Computed values

Experimentally, unstrained LiCl (NaCl structure, Fm-3m) has a band gap of 9.4 eV. With GW (G0W0 from PBE), we obtain for rock-salt lithium chloride (-2% biaxial strain in the (001) plane) a computed direct band gap of 9.182 eV.

In the lab, ZrO2 (P21/c) shows a band gap of 5.5 eV. Calculations on monoclinic zirconia with DFT (PBE) yield a computed E<sub>g</sub> of 3.66 eV.

With DFT (r2SCAN), we obtain for PtPdNi<sub>2</sub>Ge<sub>4</sub> (Pm) (-2% uniaxial strain along [001]) a computed E<sub>g</sub> of 0.00 eV.

Calculations on CsRbPt<sub>3</sub>S<sub>4</sub> (Cmmm) with DFT (r2SCAN) yield an electron band mass of 1.01 mₑ.

Calculations on AlBN<sub>2</sub> (P-62m) (at 4 GPa) with rev-vdW-DF2 yield a volumetric change of -8.458 %.

With DFT (PBEsol), we obtain for NbMoO<sub>5</sub> (Amm2) (+2.4% biaxial strain in the (001) plane) a cell parameter a of 3.886 Å, a unit-cell edge length b of 3.923 Å, a c-axis length of 12.61 Å, a theoretical density of 4.647 g/cm^3, an avg. NN distance r<sub>NN</sub> of 1.926 Å and a shortest Nb nearest-neighbour distance of 1.843 Å.

Calculations on InLiO (P4<sub>2</sub>22) with DFT (PBE) yield a density of states N(E) averaged over approximately E<sub>F</sub> ± 0.4 eV of 0.303 states/eV per atom.

Calculations on TaW<sub>4</sub>GeSi<sub>9</sub> (I4mm) (-1% biaxial strain in the (001) plane) with DFT (PBE) yield an ε<sub>⊥</sub> (normal to the (001) plane) of 0.410 %.

Calculations on In<sub>2</sub>GaP<sub>2</sub>As (Imm2) with PBE0@PBE yield a computed direct band gap of 1.899 eV.

Calculations on TiNbO<sub>4</sub> (I-4m2) with DFT (PBEsol) yield a magnetization M of 0.09 μB/atom.

Calculations on La<sub>2</sub>PtGeO<sub>6</sub> (R-3) with PW91 yield a density of states N(E) averaged over approximately E<sub>F</sub> ± 0.2 eV of 0.447 states/eV per atom.

With PET-OMat-S (machine-learned potential), we obtain for Ga7NSb6 (R3m) a mean atomic volume of 27.5 Å³/atom.

With r²SCAN+rVV10, we obtain for wurtzite CdTe (P63mc) (+0.8% biaxial strain in the (0001) plane) an E<sub>strained</sub> − E<sub>unstrained</sub> of 0.804 meV per atom and an average in-plane normal stress (+ tensile, − compressive) of 0.573 GPa.

Calculations on ordered Al<sub>1.5</sub>Ga<sub>0.5</sub>O<sub>3</sub> (R3) with DFT (PBEsol) (remark: doubtful) yield a direction-averaged hole mass m<sub>h</sub> (harmonic mean) of 1.737 mₑ.

As measured, ZnTe (F-43m) at ambient pressure has a volume of 28.08 Å³/atom (diffraction). With Stillinger-Weber (force field), we obtain for cubic zinc telluride (at 2 GPa) a mean atomic volume of 27.4 Å³/atom.

Calculations on InCu<sub>7</sub>O<sub>4</sub> (P2/m) (+3% biaxial strain in the (100) plane, other dimensions held) with DFT (r2SCAN) (remark: doubtful) yield a direction-averaged hole mass m<sub>h</sub> (harmonic mean) of 1.168 mₑ.

Calculations on SnGeSi<sub>4</sub>N<sub>8</sub> (Pm) (+1% biaxial strain in the (001) plane, other dimensions held) with DFT (PBE) yield an E<sub>strained</sub> − E<sub>unstrained</sub> of 3.121 meV per atom and an average in-plane normal stress (+ tensile, − compressive) of 4.277 GPa.

With r²SCAN+rVV10, we obtain for NiSnH<sub>3</sub> (Cmcm) a density of states N(E) averaged over approximately E<sub>F</sub> ± 0.2 eV of 0.127 states/eV per atom.

Calculations on D022 niobium trialuminide with SevenNet-0 (machine-learned potential) yield an enthalpy of formation of -0.42 eV atom⁻¹.

Calculations on cubic perovskite potassium niobate (+1.5% shear strain between [001] and [110]) with PET-OMat-S+D3(BJ) (machine-learned potential) yield an E<sub>strained</sub> − E<sub>unstrained</sub> of 0.827 meV per atom and a stress in shear of 1.335 GPa.

Calculations on GaIn<sub>2</sub>N<sub>3</sub> (P-3m1) (on the lattice of AlIn2N3) with DFT (PBE) yield a Voigt–Reuss–Hill shear modulus of 104.7 GPa, a Young's modulus E in the Hill approximation of 268.6 GPa, an elastic stiffness c11 of 349.7 GPa, an elastic stiffness c12 of 156.3 GPa and an elastic stiffness c13 of 108.5 GPa.

Calculations on TiMo (Cmmm) with DFT (r2SCAN) yield a DOS at E<sub>F</sub> of 1.141 states/eV per atom and a mean Fermi velocity ⟨v<sub>F</sub>⟩ of 4.509 10⁵ m/s.

Experiment gives unstrained ZnIn2S4 (hexagonal, P63mc) a band gap of 2.4 eV (powder, UV-vis diffuse reflectance). With PBE+D3(BJ), we obtain for hexagonal zinc indium sulfide (P6<sub>3</sub>mc) (-2% uniaxial strain along [1-100]) a computed direct band gap of 0.172 eV.

Calculations on IrCo<sub>2</sub>Cu<sub>2</sub>Al<sub>10</sub> (P4mm) (+3% biaxial strain in the (001) plane) with DFT (PBEsol) (remark: doubtful) yield an average in-plane normal stress (+ tensile, − compressive) of 5.669 GPa.

In the lab, RbAu4In6 (P-6m2) shows a volume of 23.05 Å³/atom (293 K, diffraction). With DFT (r2SCAN), we obtain for RbAu4In6 (P-6m2) a mean atomic volume of 23.7 Å³/atom.

When Ga0.25Al0.75N (alloy, wurtzite, P63mc) is measured, the band gap is 5.25 eV (film, 300 K, deep-UV photoluminescence). With GW (G0W0 from PBE), we obtain for ordered Ga<sub>0.25</sub>Al<sub>0.75</sub>N (Pm) (-3% uniaxial strain along [100]) a computed direct band gap of 4.962 eV.

With SevenNet-l3i5 (machine-learned potential), we obtain for Na<sub>2</sub>AgSbBr<sub>6</sub> (Fm-3m) (remark: without LO-TO splitting) a highest-frequency Γ mode without LO–TO splitting of 171 cm-1.

With SevenNet-0 (machine-learned potential), we obtain for ZrSi<sub>2</sub>O<sub>6</sub> (C222) (at 3 GPa) a mean atomic volume of 17.1 Å³/atom.

Calculations on 4H-copper with DFT (r2SCAN) (remark: doubtful: it includes the strain energy of another functional's geometry) yield an energy relative to the face-centred cubic (fcc) structure of 3.63 meV per atom.

With DFT (PBE), we obtain for Mn2FeNi5 (Pmmm) a computed E<sub>g</sub> of 0.00 eV.

Calculations on LaBiIn<sub>2</sub>O<sub>6</sub> (P-3m1) with PBEsol0 yield a computed E<sub>g</sub> of 3.20 eV.

Calculations on MoIn2B2 (Imm2) with PET-MAD-S 1.6 (machine-learned potential) yield an incompressibility of 104 GPa.